Calculated properties

We ran optB88-vdW on the point defect Sb_Pt (site 4 of 4) in ordered PtS0.75Se1.25 (P3m1) (1 in 12) (remark: doubtful: it includes the strain energy of another functional's geometry) and found that its ΔE_sub is 0.9 eV.

We ran HSE06@PBE on a 2D sheet of GaS (R-3m) (2 layers) and found that its calculated band-gap energy is 2.8 eV. In the lab, GaS (3-layer polytype, R-3m) shows a band gap of 2.55 eV (film, room-temperature photoluminescence).

When PdNiBi2 (P-3m1) is calculated with DFT-PBEsol, the bulk modulus B0 is 106 GPa.

When a neutral Ta-on-Nb antisite in Ta2NbSi6 (C222) (36-atom cell) is calculated with RPBE, the N(E) within ~0.4 eV of EF is 0.312 states/eV per atom.

We ran DFT-PBEsol on the point defect Ni_Cu in Cu (1 in 27) (remark: doubtful) and found that its ΔE_sub is 0.0 eV.

When the neutral point defect O_i in HfTaNbC3 (I4mm) (30-atom cell, from the pure elements) is calculated with DFT-PBEsol, the E_form is 1.5 eV.

We ran DFT-r2SCAN on a (11-20) film of Cs2O (about 8 Å thick) and found that its conduction band minimum below the vacuum level is 1.1 eV.

We ran PBEsol+D3(BJ) on ordered Ge0.5Si0.5O2 (001) (P21/c) (4.7 Å film) and found that its ionization energy is 8.2 eV.

When Nb2VSn (Ama2) is calculated with DFT-PBE, the average distance from Nb to its 14 nearest neighbors is 3.032 angstrom.

When Mo3Se5Te (Cm) is calculated with rev-vdW-DF2, the mean atomic volume is 21 Å³ per atom.

When the (110) surface of Fe2CoNiB2 (Fmm2) (3.6 Å film) is calculated with DFT-PBEsol (remark: doubtful: it includes the strain energy of another functional's geometry), the surface energy per unit area is 3.0 J/m².

When Cu3Sn (100) (Pmmn) (4.3 Å film) is calculated with DFT-PBE, the N(E) within ~0.2 eV of EF is 0.441 states/eV per atom.

We ran DFT-PBEsol on ordered Sb2Se0.5Te2.5 (P-1) and found that its lattice parameter along the a axis is 4.228 angstrom, its lattice parameter b is 7.314 angstrom and its c-axis lattice parameter is 10.21 angstrom.

We ran SCAN on the neutral point defect Va_K (11-fold site) in K3P (P63/mmc) (24-atom cell) (remark: doubtful) and found that its net spin magnetic moment per cell is 1 μ_B.

We ran DFT-r2SCAN on a neutral Zr vacancy (site 2 of 2) in Zr2SiGeO8 (C2) (24-atom cell) and found that its average outward displacement of the defect's nearest neighbors is 0.199 angstrom and its maximum host-atom displacement Δr_max is 0.505 angstrom.

When SnSi3CGe3 (Pmm2) is calculated with DFT (LDA), the N(E) within ~0.4 eV of EF is 0.150 states/eV per atom.

When the point defect Br_Se (site 5 of 6) in HfZrTiSe6 (P3m1) (4.17% Br) is calculated with PBE+D3(BJ), the N(E) within ~0.4 eV of EF is 0.251 states/eV per atom.

We ran revPBE on the point defect Ta_W in WO3 (P-421m) (12.5% Ta) and found that its calculated energy gap between occupied and unoccupied states is 0.000 eV.

When RuNiSi4 (100) (C2/m) (6.3 Å film) is calculated with DFT-r2SCAN (remark: doubtful: it includes the strain energy of another functional's geometry), the surface energy per unit area is 1.3 J/m².

We ran DFT-PBE on ordered NaTa0.5Nb0.5O3 (R3) and found that its effective mass of electrons is 0.73 m₀.

When the point defect Cl_O (site 3 of 10) in YScSiO5 (C2) (1 in 20) is calculated with DFT-PBEsol, the calculated largest energy gap near the Fermi level is 4.204 eV and the calculated energy gap between occupied and unoccupied states is 0.258 eV.

We ran DFT-PBE on ZnTe (10-10) (P6422) (9.9 Å film) and found that its calculated band-gap energy is 1.0 eV. In experiments on bulk ZnTe (zinc blende, F-43m), the band gap is 2.25 eV.

When a 2D sheet of MgPbO2 (P4mm) (1 layer) is calculated with HSE06@PBE, the calculated minimum vertical band gap is 4.258 eV.

We ran DFT-PBEsol on Ti2SiO6 (C2) and found that its calculated band-gap energy is 3.6 eV.